Calculated properties

Crystal  Space group  Method  Remark  Result  observed
CaZn₂N₂  No. 164  DD-RSH-CAM with spin-orbit coupling  -  calculated band gap 2.10 eV  band gap 1.9 eV (crystalline CaZn2N2, powder, 300 K, optical absorption)
FeNi₄P  No. 12  DFT (r2SCAN)  -  volume 10.7 Å³/atom  -
Sr₂YMoO₆  No. 12  r2SCAN+U  -  formation energy -3.07 eV/atom  -
EuSc₂ThO₆  No. 31  DFT (r2SCAN)  the magnetic order is undecided  net magnetic moment 0.70 μB/atom  -